According to SCAN0, trigonal BiYCsH (space group P3m1) has a calculated band gap of 3.3 eV.
According to PBEsol, rhombohedral Al4InP4As (space group R3m) (-2% uniaxial strain along [1-100]) has a calculated band gap of 0.9 eV.
At the r2SCAN level, HfNbTa2Ge2 (space group Cmcm) (at 5 GPa) shows a calculated band gap of 0.0 eV.
According to GLLB-SC, wurtzite GaN (space group P63mc) has a calculated band gap of 3.2 eV. Experimentally, GaN (P63mc) has a band gap of 3.39 eV (2H, direct).
According to LDA, triclinic InPO2S2 (space group P1) has a calculated band gap of 2.1 eV.
At the HSE06 level, hexagonal Al4SiC4 (+1% uniaxial strain along [1-100]) shows a calculated band gap of 1.9 eV. When unstrained Al4SiC4 (hexagonal wurtzite-type Al4SiC4, P63mc) is measured, the band gap is 2.5 eV (phase modulated spectroscopic ellipsometry).
At the HSE06 level, monoclinic GeHfO3 (space group P21/m) shows a calculated band gap of 3.5 eV.
At the PBEsol+DMFT level, cubic GaRhIrSc (space group F-43m) shows a calculated band gap of 0.0 eV.
At the r2SCAN level, Z-phase TaCrN (space group P4/nmm) (-0.75% biaxial strain in the (001) plane) shows a calculated band gap of 0.0 eV.
According to HSE06, CaCuAs (space group P63/mmc) has a calculated band gap of 0.6 eV.
At the HSE06 level, trigonal BiSrCsBr6 (space group P312) (+0.8% biaxial strain in the (11-20) plane) shows a calculated band gap of 4.5 eV.
According to HSE06, HgZn4SSe4 (space group R3m) (-0.5% biaxial strain in the (10-10) plane) has a calculated band gap of 1.2 eV.